Calculated properties

compound; symmetry; system; functional; result; experimental value
TiZrHfPb3O9; P3m1, no. 156; -; PET-MAD-S 1.6 (machine-learned potential); volume 14 Å³/atom; -
Zn3MgS4; Pmm2, no. 25; (001) plane strained biaxially by +3%, remaining dimensions unchanged; LDA; computed band gap 2.1 eV; Zn0.75Mg0.25S (alloy, P63mc): band gap = 3.95 eV (film, 300 K, optical transmission)